Calculated properties

Cs2WNIBr4 in I4mm
functional: hybrid DFT (HSE06)
calculated E_g (direct): 1.61 eV
calculated fundamental gap including spin–orbit effects: 1.29 eV
density: 4.31 g/cm3
E_compound − E_competing phases: 94 meV atom⁻¹

MoSeS in Pnnm
functional: hybrid DFT (HSE06)
calculated E_gap: 1.58 eV
experiment: MoSeS (P3m1): optical gap 1.78 eV (film, 1 layer, 0 K, photoluminescence of the neutral exciton)

Y23HfTaMo3O48 in P1
functional: DFT (r2SCAN)
net spin moment: 0.00 μB/atom

CsLi5Nb6O12 (0001) surface in P-3
functional: DFT (r2SCAN)
remark: may be polar
surface energy γ: 0.29 J/m^2